Calculated properties

When GaVTe₄ (P6̄m2) (at the lattice parameters of AlVTe₄) is calculated with DFT (r2SCAN), the calculated band-gap energy is 0.00 eV.

When PtNiTe₂ (R3m) (biaxially strained by -0.8% in the (0001) plane) is calculated with AM05, the calculated band-gap energy is 0.00 eV.

We ran GW (G₀W₀@PBE) on Mg₃ZnO₄ (Pm3̄m) (at 5 gigapascals) and found that its calculated band-gap energy is 4.69 eV.

When ZrSiC2 (R3m) is calculated with PBE+SOC, the calculated band-gap energy is 0.94 eV.

When Cd3HgZn2S6 (Cm) is calculated with DFT (PBE), the calculated band-gap energy is 0.88 eV.

We ran rev-vdW-DF2 on PbSiGe₂ (Pmm2) (uniaxially strained by +4.5% along [100]) and found that its calculated band-gap energy is 0.00 eV.

We ran RPBE on FeSi-type RuSi (biaxially strained by +0.75% in the (110) plane) and found that its calculated band-gap energy is 0.18 eV. When unstrained RuSi (P213) is measured, the band gap is 0.31 eV (activated resistivity).

When InAlO3 (P63/mmc) (+0.5% uniaxial strain along [0001]) is calculated with DFT (PBE), the calculated band-gap energy is 2.37 eV.